Formula  Space group  Functional  Result  measured
CaPdF6  R-3  DFT (r2SCAN)  net magnetization 0.0 μ_B/atom  -
(001)-oriented La2Ru3Ge3 surface  P4/nmm, #129  DFT (r2SCAN)  work function Φ 2.0 eV  -
rutile hafnia  -  DFT (r2SCAN)  modulus of rigidity (G) 109 GPa; Young's modulus of elasticity 281 GPa  HfO2 (P21/c): shear modulus 109.2 GPa (powder, sonic resonance at room temperature); HfO2 (monoclinic, P21/c): Young's modulus 240 GPa (298 K)
ZrTiC  F-43m, #216  DFT (r2SCAN)  theoretical bandgap energy 0.0 eV  -
KHf4Nb2N9  Cmcm, #63  DFT (r2SCAN)  ΔEf -1.5 eV atom⁻¹  -
(001)-oriented ordered PdHg0.75Cd0.25 surface  I4/mmm, #139  DFT (r2SCAN)  work function Φ 4.2 eV  -
BeSb2O6  P4_2/mnm, #136  hybrid DFT (HSE06)  ΔEf -1.6 eV atom⁻¹  -
In2SnS  I-42d, #122  HSE06+D3  cell volume per atom 30 A^3/atom  -
(001)-oriented CsSc3Ru2Sn surface  I4/mmm, #139  DFT (r2SCAN)  work function Φ 1.8 eV  -
Sc3V6C8  P-31m, #162  DFT (r2SCAN)  net magnetization 0.0 μ_B/atom  -
ordered GaAs0.75P0.25  P-43m, #215  DFT (r2SCAN)  cell volume per atom 22 A^3/atom  -
(10-10)-oriented La5Sn3Se surface  P6_3/mcm, #193  DFT (LDA)  surface formation energy 1.0 J m-2  -